Compound	Space group	Case	Theory	Result	experiment
delafossite AgInO$_{2}$	R$\bar{3}$m	P = 20 GPa	HSE06@PBE	calculated VBM–CBM gap 1.74 eV	AgInO2 (α, delafossite, R-3m) at ambient pressure: band gap = 1.9 eV
zinc-blende CdSe	F-43m	+2.4% biaxial strain in the (111) plane	PET-MAD-S 1.6+D3(BJ) (machine-learned potential)	directionally averaged lattice thermal conductivity κ$_{L}$ at 300 K 9.400 W/m-K; κ$_{L}$ perpendicular to c at 300 K 9.585 W/m-K; κ$_{L}$,c(300 K) 9.029 W/m-K; κ$_{l}$,avg (300 K, no isotope scattering) 9.670 W/m-K	CdSe (hexagonal, P63mc): thermal conductivity = 6.9 W/(m K) (single crystal, along c, undoped); unstrained CdSe (P63mc): thermal conductivity = 0.063 W/(cm K), or 6.3 W/(m K) (300 K); unstrained CdSe (hexagonal, point group 6mm, P63mc): thermal conductivity = 6.2 W/(m K) (single crystal, in the basal plane, 293 K)
TaTiWC3	I4mm	-	PBEsol	stiffness matrix element C33 701.2 GPa; stiffness matrix element C44 172.8 GPa; Voigt-Reuss-Hill Poisson ratio ν$_{VRH}$ 0.231; polycrystalline longitudinal sound velocity 7.207 km/s; polycrystalline transverse sound velocity 4.262 km/s; θ$_{D}$^el 644.1 K	-
niccolite (NiAs)	-	(11$\bar{2}$0) in-plane biaxial strain of +1%	PBEsol	average volume per atom 14.0 Å^3/atom	unstrained NiAs (P63/mmc): volume = 14.07 Å³/atom (diffraction)